First-principles data

When anatase TiO₂ in I4₁/amd (at 4 GPa) is calculated with GGA-PBE, the atomic volume is 11.4 Å^3/atom. Experimentally, TiO2 (I41/amd) at ambient pressure has a volume of 11.35 Å³/atom (298 K, diffraction). We ran LDA on Mn₂FeCo in Pmmm (+1.5% biaxial strain in the (001) plane) (remark: doubtful) and found that its density of states within about 0.2 eV of the Fermi energy is 1.440 states/eV per atom. When GaAl₂P₃ in P3m1 (on the lattice of GaAl2As3) is calculated with HSE06@PBE, the calculated lowest direct bandgap is 2.244 eV. We ran MACE-MPA-0 (machine-learned potential) on PbSrTi₂O₆ in Fm3̄m and found that its bulk modulus is 174 GPa. When NbWMo₅ in Fmm2 (+1.6% uniaxial strain along [001]) is calculated with AM05, the density of states within about 0.2 eV of the Fermi energy is 0.519 states/eV per atom. When GaAl2InO6 in R3 is calculated with GGA-PBEsol, the calculated lowest direct bandgap is 3.341 eV. When PbCd4Se5 in C2/m is calculated with r²SCAN, the calculated density is 7.236 g/cm³, the average nearest-neighbor distance is 2.833 Å, the a is 13.55 Å, the b-axis length is 4.093 Å, the lattice parameter c is 10.02 Å and the cell angle beta (conventional cell) is 119.7 deg. When In₃AlPSb₃ in Pmm2 is calculated with GGA-PBE, the formation energy per atom is -0.13 eV per atom.